Compound & Symmetry & System & Functional & Remark & Result & observed \\
\hline
YbPb3 & - & (111)-oriented slab, roughly 8 angstroms thick & DFT (LDA) & - & mean density of states in a window of roughly ±0.2 eV centred on E_F 0.639 states/eV per atom & - \\
Ba3NiO4 & #167 & niobium dopant on a nickel site, 1 of 4 replaced & DFT (r2SCAN) & - & net spin magnetization integrated over the cell 5 μ_B; maximum site-projected spin moment 1.302 μ_B & - \\
NbCo3 & - & (0001)-oriented slab, roughly 14 angstroms thick & vdW-DF2 & - & electron work function 5.09 eV & - \\
CrAl & #74 & - & PBEsol+DMFT & - & largest long-lived d-shell local moment in the paramagnetic state 0.355 μ_B; largest unscreened (instantaneous) d-shell local moment 1.979 μ_B; mass enhancement factor 1.380 & - \\
Ga4Al2P3Sb3 & Pm & B substituting for Ga (next to 1 P and 3 Sb), 1 in 8 & DFT (r2SCAN) & - & unit-cell edge length a 7.046 Å; lattice constant b 4.056 Å; c-axis length 9.918 Å; mean dopant–neighbour distance over the 4 closest atoms 2.253 Å; ΔV/V (per-atom volumes) -3.757 % & - \\
(110)-oriented TiNbRu2 surface & #123 & film thickness 6.5 Å & DFT (r2SCAN) & doubtful & mean density of states in a window of roughly ±0.2 eV centred on E_F 0.781 states/eV per atom & - \\
Y3MnAl3Si2 & #189 & - & DFT (PBEsol) & not the ground state & shear sound speed (polycrystalline) 4.053 km/s; Debye temperature derived from elastic moduli 501.8 K & - \\
rhombohedral BFO & - & - & DFT (PBEsol) & - & unit-cell edge length a 5.544 Å; c-axis length 13.65 Å & a = 5.572, c = 13.853 Å (295 K, X-ray powder diffraction) \\
LaYBi2 & #166 & - & DFT (PBEsol) & - & mean density of states in a window of roughly ±0.2 eV centred on E_F 0.163 states/eV per atom; mean magnitude of the group velocity on the Fermi surface 6.039 10⁵ m/s; modulus of rigidity (Hill average) 29.93 GPa; Young's modulus (Voigt–Reuss–Hill average) 76.22 GPa; elastic stiffness c11 94.61 GPa; elastic stiffness c12 29.58 GPa & - \\
C54 titanium digermanide & - & - & DFT (LDA) & - & mean density of states in a window of roughly ±0.2 eV centred on E_F 0.342 states/eV per atom & - \\
B2 IrAl & #221 & palladium dopant on an iridium site, 1 of 16 replaced & optB88-vdW & - & substitutional energy 0.45 eV & - \\
Ba2LaRuO6 & #148 & - & revTPSS & not the ground state & maximum site-projected spin moment 2.020 μ_B & Ba2LaRuO6 (P-1): ordered moment = 1.96 μB (powder, for Ru, neutron diffraction) \\
(110)-oriented Pt4Ni4Ga surface & #139 & film thickness 11.1 Å & GAM & doubtful & electron work function 5.08 eV & - \\
KSrSb & P63/mmc & (10-10) surface, 10.0 Å film & DFT (r2SCAN) & doubtful & electron work function 3.61 eV & - \\
Fe2Co2Al & R-3m & (0001) surface, 12.3 Å film & DFT (r2SCAN) & - & electron work function 4.13 eV & - \\
(001)-oriented LaIr4B4 surface & #86 & film thickness 5.9 Å & MS0 & - & mean density of states in a window of roughly ±0.2 eV centred on E_F 0.446 states/eV per atom & - \\